Simulation summary

## KIF₄ (potassium tetrafluoroiodate(III)) (space group No. 140)
r²SCAN+rVV10 results
ρ_calc: 3.64 g/cm³
signed distance to the hull of all other phases (positive above): 10 meV/atom
atomization energy per atom: 3.07 eV/atom

## UCuCsSe₃ (space group No. 63)
r²SCAN+rVV10 results
remark: the magnetic order is undecided
maximum local magnetic moment: 2.01 Bohr magnetons
μ_0M_s: 0.13 T
energy by which FM order is favored over the best competing order: 0.0 meV per magnetic atom

## Mn₄GeS₈ (space group No. 22)
r2SCAN results
magnetization M: 0.00 μ_B/atom

## CrMnF₄ (space group No. 140)
r²SCAN+rVV10 results
magnetization M: 0.17 μ_B/atom

## PbSe (space group R-3)
PBE results
calculated energy band gap: 1.00 eV
measured: PbSe (rocksalt, Fm-3m): band gap = 0.26 eV (direct)

## CsBaAsP6 (space group P21/m)
PBEsol results
ρ_calc: 3.18 g/cm³

## KMnF₄ (potassium tetrafluoromanganate(III)) (space group No. 148), transition: Curie
r²SCAN fit to orders, Monte Carlo results
Curie temperature from exchange parameters fitted to energies of magnetic configurations: 96 K

## PaB2 (space group P6/mmm), no spin
r2SCAN results
volume: 12.0 Å3/atom

## wolframite-type nickel(II) molybdate
r²SCAN+U results
calculated minimum direct band gap: 2.41 eV
measured: band gap = 1.7 eV (polycrystal, 295 K, optical reflectance edge)

## SrLu2O4 (space group Fd-3m)
HSE06 results
calculated minimum direct band gap: 5.16 eV

## HfHg₂F₈ (space group No. 9)
HSE06 results
volume: 13.3 Å3/atom

## SnSe (tin(II) selenide) (space group No. 186)
r2SCAN results
volume: 30.8 Å3/atom
measured: SnSe (Fm-3m): volume = 27.27 Å³/atom (diffraction)

## AlInSe₂ (space group No. 140)
r²SCAN+rVV10 results
ρ_calc: 4.91 g/cm³
signed distance to the hull of all other phases (positive above): 50 meV/atom
atomization energy per atom: 3.73 eV/atom

## ZnPt₂Co (space group No. 139)
PBE results
ρ_calc: 15.17 g/cm³
signed distance to the hull of all other phases (positive above): 56 meV/atom
atomization energy per atom: 4.57 eV/atom
N(E_F): 0.95 per eV per atom

## CrCoLa₂O₆ (space group No. 2)
r²SCAN+U results
magnetization M: 0.70 μ_B/atom

## Ir₃Ba₄Ge₅ (space group No. 146)
PBE results
magnetization M: 0.00 μ_B/atom